Y5ScIn3 (space group P-62m) / r²SCAN / average volume per atom 28 A^3/atom
Cs2BiPuO6 (space group #225) / r²SCAN / average volume per atom 17 A^3/atom
AgCdRhCl6 (space group #163) / r²SCAN / average volume per atom 23 A^3/atom
Cu3(SeO3)2Cl2 (space group #2) / r²SCAN / average volume per atom 16 A^3/atom; vs experiment: volume 15.50 Å³/atom (diffraction)
ZrNi4Al (space group #216) / r²SCAN / average volume per atom 13 A^3/atom
Fe3Pd5 (space group #65) / r²SCAN / average volume per atom 14 A^3/atom
C18H20Br2N4O6 (space group #2) / r2SCAN+rVV10 / average volume per atom 10 A^3/atom
Tl5USe4 (space group C2/m) / r2SCAN+rVV10 / average volume per atom 30 A^3/atom
Pd14CuAg (space group Amm2) / r²SCAN / average volume per atom 15 A^3/atom
ScCmCl6 (space group #5) / r2SCAN+rVV10 / average volume per atom 29 A^3/atom
NaFeTi3O8 (space group #8) / r2SCAN+U / average volume per atom 11 A^3/atom
Rh3Ga2S2 (space group #166) / r²SCAN / average volume per atom 16 A^3/atom
Ca4Ir3 (space group #15) / r²SCAN / average volume per atom 25 A^3/atom
La11Pd4Ge6 (space group #12) / r²SCAN / average volume per atom 28 A^3/atom
Mn5Rh6As (space group #71) / r²SCAN / average volume per atom 14 A^3/atom
CaBiCuS3 (space group #11) / r²SCAN / average volume per atom 22 A^3/atom